First-principles data

| Formula | Symmetry | expt. | Method | Result |
|---|---|---|---|---|
| CdSiP$_{2}$ chalcopyrite | - | thermal conductivity = 13.6 W/(m K) (chalcopyrite, single crystal) | r²SCAN+rVV10 | r2SCAN phonon thermal conductivity in the a direction at 300 K from Boltzmann transport theory 13.22 W/(m·K); phonon thermal conductivity along b at 300 K from r²SCAN Boltzmann transport calculations 13.22 W/(m·K); lattice thermal conductivity κ$_{L}$ in the c direction at 300 K from the phonon BTE with the r2SCAN functional 12.07 W/(m·K); r2SCAN BTE mean free path Λ$_{50}$ at 50% thermal conductivity accumulation at 300 K 375.0 nm; r2SCAN-BTE orientationally averaged lattice thermal conductivity at 300 K in the isotopically pure limit 13.21 W/(m·K); four-phonon scattering fraction for heat-carrying modes at 300 K from the Boltzmann transport equation with r2SCAN 11.0 % |
| LiMnCl$_{3}$ | R$\bar{3}$ | - | r²SCAN | density 2.72 g cm⁻³; E$_{hull}$ (compound itself excluded from the hull) 13 meV per atom; cohesion energy 3.53 eV/atom |
| YB$_{2}$C$_{2}$ | P4/mbm | superconducting temperature = 1 K (by heat capacity, on a textured polycrystal) | anisotropic Eliashberg theory in PBEsol | critical temperature within the anisotropic Migdal–Eliashberg formalism 1.1 K |
| Ca$_{5}$Al$_{9}$ | R$\bar{3}$m | - | r²SCAN | mean atomic volume 22.5 Å3/atom |
| SrCu$_{5}$Al$_{7}$ | Imm2 | - | r²SCAN | mean atomic volume 15.1 Å3/atom |
| La$_{3}$YSe$_{6}$ | R$\bar{3}$ | - | r²SCAN+rVV10 | magnetic moment per atom 0.00 Bohr magnetons per atom |
| Cd$_{2}$SiTe$_{4}$ | I$\bar{4}$2m | - | vdW-DF3-opt2 | density 5.34 g cm⁻³; E$_{hull}$ (compound itself excluded from the hull) 17 meV per atom |
| Nb$_{3}$Ge$_{2}$ | P4/mbm | - | r²SCAN+rVV10 | magnetic moment per atom 0.00 Bohr magnetons per atom |